Computed values

We ran SCAN on Hg₅S₃SeTe (Imm2) (remark: doubtful: it includes the strain energy of another functional's geometry) and found that its ΔHf is -0.15 eV atom⁻¹.
We ran PBEsol on LaY₅Ta₂O₁₄ (C2/m) and found that its ΔHf is -3.52 eV atom⁻¹.
When Ga₂AlPAs₂ (P3m1) is calculated with r²SCAN+D3(BJ) (remark: doubtful: it includes the strain energy of another functional's geometry), the ΔHf is -0.53 eV atom⁻¹.
We ran rev-vdW-DF2 on Ge₂OS (P4̄m2) and found that its ΔHf is -0.39 eV atom⁻¹.
We ran r2SCAN on HfVO₄ (R3̄m) (remark: doubtful: it includes the strain energy of another functional's geometry) and found that its ΔHf is -3.03 eV atom⁻¹.
When HfSi₅C₆ (P3m1) is calculated with PBEsol, the ΔHf is -0.16 eV atom⁻¹.
When AgCuN (P6̄m2) is calculated with LDA, the ΔHf is 0.39 eV atom⁻¹.
We ran optB88-vdW on Hf₂Ta₃C₅ (R3̄m) and found that its ΔHf is -0.87 eV atom⁻¹.
When Cu₃Zn₃P₄ (P4̄3m) is calculated with PBEsol, the ΔHf is 0.03 eV atom⁻¹.
When TiPtSi4 (R-3m) is calculated with PBEsol, the ΔHf is -0.42 eV atom⁻¹.
When LiGaSn2O6 (R3) is calculated with SevenNet-0 (machine-learned potential), the ΔHf is -1.75 eV atom⁻¹.
When HgZn3S4 (P3m1) is calculated with PBEsol, the ΔHf is -0.63 eV atom⁻¹.
When Al₄AsSb₂P (Pm) is calculated with PBE, the ΔHf is -0.30 eV atom⁻¹.
We ran MACE-MPA-0 (machine-learned potential) on TaTi₃Si₈ (Pmm2) and found that its ΔHf is -0.52 eV atom⁻¹.
We ran PBEsol on In₂GaAlO₆ (Cm) and found that its ΔHf is -1.97 eV atom⁻¹.
As measured, Bi2WO6 (Pca21) has a formation enthalpy of -1441 kJ/mol (oxide-melt solution calorimetry). When Bi₂WO₆ (bismuth tungstate) (Aea2) is calculated with r2SCAN (remark: doubtful: it includes the strain energy of another functional's geometry), the ΔHf is -1.84 eV atom⁻¹.
We ran PET-OMat-S (machine-learned potential) on Nb₄Zn₃Ga₆Si₃ (Pmm2) and found that its ΔHf is -0.24 eV atom⁻¹.
We ran PBE on ordered In₀.₅Ga₀.₅N (P3m1) (remark: doubtful: it includes the strain energy of another functional's geometry) and found that its ΔHf is -0.08 eV atom⁻¹.
When TaRu3 (Pm-3m) is calculated with PBEsol, the ΔHf is -0.17 eV atom⁻¹.
We ran PBEsol on Pt₂Pd₂GeSi (Cm) and found that its ΔHf is -0.58 eV atom⁻¹.
We ran PBEsol on Co₃Cu (P6̄m2) and found that its ΔHf is 0.07 eV atom⁻¹.
When In₂AlAs₃ (C222) is calculated with PBE (remark: doubtful: it includes the strain energy of another functional's geometry), the ΔHf is -0.30 eV atom⁻¹.
In experiments on Ge3N4 (phase not stated), the formation enthalpy is -15.7 kcal/mol, or -0.0973 eV/atom (298 K). When beta-Ge3N4 (P63/m) is calculated with PBE+D3 (remark: doubtful: it includes the strain energy of another functional's geometry), the ΔHf is -0.03 eV atom⁻¹.
We ran MACE-MPA-0 (machine-learned potential) on BaSrScTaO₆ (P4₂/mmc) and found that its ΔHf is -3.34 eV atom⁻¹.